Calculations on W14TaMo (I-42m) with DFT-PBE yield a formation energy from the elements of 0.07 eV per atom.
With PBE+D3(BJ), we obtain for 3R-niobium(IV) sulfide (R3m) a formation energy from the elements of -1.19 eV per atom. In the lab, NbS2 (phase not stated) shows a formation enthalpy of -356 kJ/mol (298.15 K).
With PBE+D3(BJ), we obtain for ordered MoSe1.5Te0.5 (Cm) a formation energy from the elements of -0.57 eV per atom.
With DFT-PBE, we obtain for NaLi2Rh3O6 (C2/m) a formation energy from the elements of -1.20 eV per atom.
With DFT-PBE, we obtain for TiW5 (Cmmm) a formation energy from the elements of -0.06 eV per atom.
Calculations on ordered Ga0.75Al0.25P0.5As0.5 (Cm) with DFT-PBEsol yield a formation energy from the elements of -0.38 eV per atom.
Calculations on ordered PdGe0.5Si0.5 (Pmn21) with DFT-PBEsol (remark: doubtful: it includes the strain energy of another functional's geometry) yield a formation energy from the elements of -0.55 eV per atom.
Calculations on Mo3Sn (P63/mmc) with DFT-PBEsol yield a formation energy from the elements of 0.12 eV per atom.
Calculations on CaCd2Sb2 (P-3m1) with PBE+D3(BJ) (remark: doubtful: it includes the strain energy of another functional's geometry) yield a formation energy from the elements of -0.45 eV per atom.
Calculations on Mg2CdZn3O6 (P31m) with r²SCAN+D3(BJ)-ATM yield a formation energy from the elements of -1.98 eV per atom.
With PET-OMat-S (machine-learned potential), we obtain for Li3Sc (Pm-3m) a formation energy from the elements of 0.25 eV per atom.
With r²SCAN+rVV10, we obtain for Sc2Pt3Si2 (Pbam) (remark: doubtful: it includes the strain energy of another functional's geometry) a formation energy from the elements of -1.28 eV per atom.
With DFT-PBEsol, we obtain for Ba2Sr3Ta2Nb2O15 (P3m1) a formation energy from the elements of -3.07 eV per atom.
Calculations on wolframite nickel tungsten oxide with LAK (remark: doubtful: it includes the strain energy of another functional's geometry) yield a formation energy from the elements of -2.17 eV per atom. In the lab, NiWO4 (P2/c) shows a formation enthalpy of -1128.4 kJ/mol (298 K).
Calculations on gallium(III) phosphate (GaPO4) (I-4) with DFT-PBEsol yield a formation energy from the elements of -2.21 eV per atom. Measurements on GaPO4 (trigonal, P3121) find a formation enthalpy of -1413 kJ/mol, or -2.441 eV/atom.
With SevenNet-l3i5+D3(BJ) (machine-learned potential), we obtain for platinum(IV) fluoride (PtF4) (Fdd2) a formation energy from the elements of -1.22 eV per atom. In experiments on it, the formation enthalpy is -681.2 kJ/mol (at 298 K, by solution calorimetry).
Calculations on YCo3Ni2 (Cmmm) with DFT-PBEsol yield a formation energy from the elements of -0.14 eV per atom.
Calculations on TaCu (R-3m) with DFT-PBEsol yield a formation energy from the elements of 0.27 eV per atom.
Calculations on ordered Ta0.5Nb0.5P (Cm) with DFT-r2SCAN yield a formation energy from the elements of -1.06 eV per atom.
With rev-vdW-DF2, we obtain for FeRhSi (P-62m) (remark: doubtful: it includes the strain energy of another functional's geometry) a formation energy from the elements of -0.42 eV per atom.
Calculations on Cd4SeS3 (P-43m) with DFT-PBEsol yield a formation energy from the elements of -0.60 eV per atom.
Calculations on Al3In3Ga2N8 (Cm) with DFT (LDA) (remark: doubtful: it includes the strain energy of another functional's geometry) yield a formation energy from the elements of -1.00 eV per atom.
Calculations on RbYCdN2 (P222) with optB88-vdW yield a formation energy from the elements of -0.56 eV per atom.
Calculations on ordered Sn0.5Ge0.5Se0.5Te0.5 (R3m) with DFT-r2SCAN yield a formation energy from the elements of -0.21 eV per atom.